Task: estimate the PET-OMat-S (machine-learned potential) result for Li4BiH4 in I4/m (remark: doubtful: it relaxed to a cell whose proportions differ from the given one's by over 8%).
Answer: lowest optical phonon at the zone centre (negative if imaginary) -121.1 cm⁻¹

Task: estimate the PBE+D3(BJ) result for Ge<sub>2</sub>N<sub>4</sub>Si in Cc (under biaxial strain of +1.5% in the (001) plane).
Answer: calculated band gap 2.34 eV

Task: estimate the GFN1-xTB (tight binding) result for Si in Ia-3.
Answer: shear modulus (Hill average) 44.65 GPa, Young's modulus (Hill average) 111.3 GPa, energy relative to the diamond structure 163.5 meV/atom, Poisson's ratio (Hill average) 0.246, Vickers hardness (empirical estimate) 6.743 GPa and longitudinal speed of sound in a polycrystal 7.575 km/s
In experiments on Si (Fd-3m), the shear modulus is 66.5 GPa and the Vickers hardness is 11.7 GPa (175 g load). In experiments on Si (cubic, Fd-3m), the longitudinal speed of sound is 9 km/s. In experiments on Si (phase not stated), the Young's modulus is 170 GPa (polycrystal, 298 K, polysilicon, uncertainty 10 GPa) and the Poisson's ratio is 0.22 (single crystal, listed for {111} silicon).

Q: What does PBE0@PBE give for the magnesium cadmium zinc oxide Mg<sub>2</sub>Cd<sub>3</sub>Zn<sub>3</sub>O<sub>8</sub> in P3m1 (-2.4% [0001] uniaxial strain)?
A: The calculated smallest direct gap is 2.393 eV.

Task: estimate the GFN1-xTB (tight binding) result for In4AsN3 in P-43m (-1.5% uniaxial strain along [001]).
Answer: volume 19.4 Å³/atom

Q: What does PBE+U give for the lutetium europium rhodium silicide LuEu<sub>2</sub>Rh<sub>3</sub>Si<sub>8</sub> in Immm?
A: The formation energy is -0.52 eV/atom.

Task: estimate the PET-OMat-S (machine-learned potential) result for TiNiSi2 in P4/mmm.
Answer: lowest optical phonon at the zone centre (negative if imaginary) 83.95 cm⁻¹

Task: estimate the GW (G0W0 from LDA) result for tungsten disulphide (WS<sub>2</sub>) in P6<sub>3</sub>/mmc (at 1 GPa).
Answer: calculated band gap 1.24 eV
Experimentally, WS2 (2H, P63/mmc) at ambient pressure has a band gap of 1.4 eV (bulk, indirect).

Task: estimate the PBE+D3(BJ) result for Al<sub>2</sub>NP in P-6m2.
Answer: volume 15.9 Å³/atom

Q: What does DFT (PBE) give for zinc-blende AlAs in F-43m (-1% uniaxial strain along [111])?
A: The volume is 23.4 Å³/atom.
When unstrained AlAs (F-43m) is measured, the volume is 22.67 Å³/atom (diffraction).

Q: What does PBE+U give for CoO<sub>16</sub>P<sub>4</sub>V<sub>3</sub> in Pm?
A: The formation energy is -2.55 eV/atom.

Q: What does DFT (PBE) give for the yttrium indium aluminum oxide YIn<sub>2</sub>AlO<sub>6</sub> in R3 (+0.8% [0001] uniaxial strain) (remark: doubtful)?
A: The hole mass (harmonic mean over directions) is 2.463 m_e.

Q: What does revTPSS give for InAlN2 in R3m (+1.6% uniaxial strain along [0001]) (remark: doubtful: the gap is so narrow that the bands may be inverted)?
A: The electron effective mass is 0.07 m_e.

Task: estimate the GFN1-xTB (tight binding) result for GeSi<sub>3</sub> in R3m (at 1 GPa).
Answer: calculated band gap 0.31 eV

Task: estimate the DFT (PBE) result for Cd<sub>3</sub>Se<sub>4</sub>Sn<sub>2</sub>Te in I4mm.
Answer: calculated band gap 0.00 eV

Q: What does PET-OMat-S (machine-learned potential) give for wurtzite gallium(III) nitride (under biaxial strain of +0.75% in the (0001) plane)?
A: The energy relative to the unstrained cell is 1.765 meV/atom and the mean in-plane stress, positive in tension is 3.123 GPa.

Q: What does DFT (PBE) give for the Ca-Cu-Ni-Sn compound Ca<sub>3</sub>Cu<sub>2</sub>NiSn<sub>3</sub> in Imm2?
A: The volume is 22.2 Å³/atom.

Task: estimate the DFT (LDA) result for AlAs<sub>2</sub>Ga<sub>2</sub>P in P3m1 (under biaxial strain of +1.5% in the (11-20) plane, other dimensions fixed).
Answer: electron effective mass 0.06 m_e

Q: What does MACE-MPA-0 (machine-learned potential) give for Co3S4 in Fd-3m (+2.25% biaxial strain in the (001) plane)?
A: The energy relative to the unstrained cell is 9.262 meV/atom and the mean in-plane stress, positive in tension is 4.406 GPa.

Q: What does PET-OMAD-S (machine-learned potential) give for carbon dioxide (CO<sub>2</sub>) in P6<sub>2</sub>22?
A: The volume is 8.1 Å³/atom.
Measurements on CO2 (Pa-3) find a volume of 14.82 Å³/atom (150 K, diffraction).

Task: estimate the DFT (r2SCAN) result for Ge<sub>2</sub>MgO<sub>7</sub>Sr<sub>2</sub> in P-42<sub>1</sub>m (uniaxial [001] strain of +1%, laterally clamped).
Answer: energy relative to the unstrained cell 0.457 meV/atom and uniaxial stress, positive in tension 1.360 GPa

Q: What does DFT (PBEsol) give for the lead thallium niobium oxide Pb<sub>2</sub>TlNbO<sub>6</sub> in Amm2?
A: The formation energy is -1.56 eV/atom.

Q: What does PBE+D3(BJ) give for In<sub>4</sub>SSe<sub>3</sub> in P3m1?
A: The hole mass (harmonic mean over directions) is 0.151 m_e.

Task: estimate the DFT (PBE) result for the Fe-Co-Pt compound Fe<sub>2</sub>Co<sub>3</sub>Pt in Cmmm (under biaxial strain of -2% in the (001) plane).
Answer: density of states within about 0.2 eV of the Fermi level 0.958 states/eV per atom, spin polarisation near the Fermi level -66.45 %, largest spin moment on one atom 2.807 μB, energy relative to the unstrained cell 4.454 meV/atom and mean in-plane stress, positive in tension -1.168 GPa

Task: estimate the MACE-MPA-0 (machine-learned potential) result for BrCs<sub>2</sub>IO<sub>6</sub> in Cm.
Answer: volume 22.6 Å³/atom

Task: estimate the DFT (PBE) result for the Fe-Co compound Fe<sub>7</sub>Co in P2/m.
Answer: lattice constant a 2.462 Å, lattice constant b 4.012 Å, lattice constant c 9.327 Å, density 8.141 g/cm³, mean distance to the nearest neighbour 2.455 Å and β of the conventional cell 95.10 °

Task: estimate the DFT (LDA) result for Ga2S2Te in I41md (+0.8% biaxial strain in the (001) plane) (remark: doubtful).
Answer: hole mass (harmonic mean over directions) 1.660 m_e

Q: What does PBE+U give for the sodium vanadium oxide Na<sub>5</sub>VO<sub>5</sub> in C2/c?
A: The magnetic moment is 0.00 μB/atom.

Task: estimate the PBE+D3(BJ) result for CaH2O2 in P-3m1 (remark: doubtful).
Answer: shortest distance from H to its first shell of neighbours 0.973 Å and longest distance from H to its first shell of neighbours 0.973 Å

Q: What does CHGNet 0.3.0 (machine-learned potential) give for cubic caesium germanium iodide in Pm-3m?
A: The shear modulus (Hill average) is 4.06 GPa, the Young's modulus (Hill average) is 11.42 GPa, the elastic constant C11 is 25.12 GPa, the elastic constant C12 is 17.48 GPa, the elastic constant C44 is 4.23 GPa and the Poisson's ratio (Hill average) is 0.405.

Q: What does SevenNet-0 (machine-learned potential) give for CdSnO3 in Pnma?
A: The volume is 12.7 Å³/atom.

Q: What does DFT (PBEsol) give for tantalum metal (Ta) in Im-3m?
A: The elastic constant C44 is 79.58 GPa.
When it is measured, the C44 is 81.8 GPa (bcc, single crystal, 300 K, adiabatic).